At the HSE12s level, O₂PdRb₂ (010) (space group Immm) (9.2 Å film) shows a valence band maximum below the vacuum level of 3.9 eV.
At the DFT-LDA level, Be₂N₂Sr (100) (space group I4/mcm) (11.2 Å film) shows a valence band maximum below the vacuum level of 5.1 eV.
According to optB88-vdW, a freestanding sheet of PtSSe (space group P-3m1) (2 layers) has a valence band maximum below the vacuum level of 6.0 eV.
According to TASK, the (100) surface of AlBAs2 (space group P-4m2) (16.4 Å film) has a valence band maximum below the vacuum level of 4.8 eV.
According to vdW-DF-C09, the Te_In[0] defect in a sheet of AuInTe₂ (32-atom cell) has a valence band maximum below the vacuum level of 4.7 eV.
At the r2SCAN+D3(BJ) level, rutile-type silicon dioxide (101) (9.0 Å film) shows a valence band maximum below the vacuum level of 7.3 eV. When SiO2 (amorphous) is measured, the ionisation energy is 9.4 eV.
According to HSE06 hybrid DFT, the (101) surface plane of Li₂O (lithia) (space group P4₂/mnm) (12.4 Å film) has a valence band maximum below the vacuum level of 4.9 eV.
According to r2SCAN meta-GGA, Cl₄Cu₂KTl (010) (space group I222) (11.0 Å film) has a valence band maximum below the vacuum level of 5.9 eV.
According to HISS+SOC, RuSeTe (010) (space group P2₁/c) (12.3 Å film) has a valence band maximum below the vacuum level of 5.4 eV.
At the vdW-DF2 level, InNSr (100) (space group P4/nmm) (7.7 Å film) shows a valence band maximum below the vacuum level of 2.9 eV.
At the HSEsol level, Al₃AsInSb₃ (010) (space group Cm) (4.3 Å film) shows a valence band maximum below the vacuum level of 5.6 eV.
According to HSE06 hybrid DFT, B-tantalum(V) oxide (001) (5.4 Å film) has a valence band maximum below the vacuum level of 8.6 eV.
According to GGA-PBEsol, Cd₄MnS₄Se (100) (space group I-4) (18.3 Å film) has a valence band maximum below the vacuum level of 5.2 eV.
According to HSEsol, the (111) surface plane of ceria (cerium(IV) oxide) (space group Fm-3m) (6.2 Å film) has a valence band maximum below the vacuum level of 7.2 eV. Measurements on CeO2 (Fm-3m) find an ionisation energy of 7.7 eV (film, (111) face, photoelectron spectroscopy).
At the HSE06 hybrid DFT level, Ag₂BrCl (010) (space group Fmm2) (11.8 Å film) shows a valence band maximum below the vacuum level of 7.0 eV.
According to HSE06+D3, a freestanding sheet of PS₃Zn (space group R-3) (4 layers) has a valence band maximum below the vacuum level of 6.7 eV.